Computed values

## hexagonal BaVSe3 in #194
PBE results
net magnetization: 0.18 μB/atom

## perovskite-type GdRh3B
revPBE results
net magnetization: 1.36 μB/atom
measured: saturation moment per atom 1.384 μB (cubic perovskite, powder, in a saturating field, SQUID magnetometry)

## tetragonal NiF2 in #136, using the VF2 cell parameters
PBEsol results
net magnetization: 0.67 μB/atom

## rhombohedral MnZnTe2 in #166
WC results
net magnetization: 0.94 μB/atom

## rhombohedral Mg2CdCo3O6 in #146
HSE06 results
remark: not the ground state
net magnetization: 0.75 μB/atom

## Sr2MnReO6 in Fm-3m
PBEsol results
remark: doubtful
net magnetization: 0.15 μB/atom
measured: Sr2MnReO6 (double perovskite, P21/c): saturation moment per atom 0.28 μB (4.2 K, at 5 T)

## tetragonal Cr2ZrCN2 in #107, biaxial ε∥ = -1.2%, (001) plane
r2SCAN+rVV10 results
net magnetization: 0.87 μB/atom

## O3-NaCrO2, uniaxial [1-100] strain of -1%
PBEsol results
remark: not the ground state
net magnetization: 0.75 μB/atom

## rhombohedral Be2CoO3F in #167
PBE+U results
net magnetization: 0.57 μB/atom

## tetragonal MnFe6Co in #123
PBEsol results
net magnetization: 2.06 μB/atom

## Rb4MnCu3F12 in Amm2
r2SCAN results
net magnetization: 0.18 μB/atom

## monoclinic K2MnNiF8 in #14
r2SCAN results
net magnetization: 0.42 μB/atom

## TiCo6Sn3Si3 in P3m1
PBE results
net magnetization: 0.04 μB/atom

## NiAs-type MnSb
rSCAN results
net magnetization: 1.86 μB/atom
measured: saturation moment per atom 1.75 μB (NiAs type, extrapolated to 0 K)

## orthorhombic Cd2MnSeTe2 in #44, biaxial ε∥ = -3%, (001) plane
HSE06 results
net magnetization: 0.83 μB/atom

## cubic LiSrTiH6 in #216, uniaxial [111] strain of -2%
AM05 results
net magnetization: 0.11 μB/atom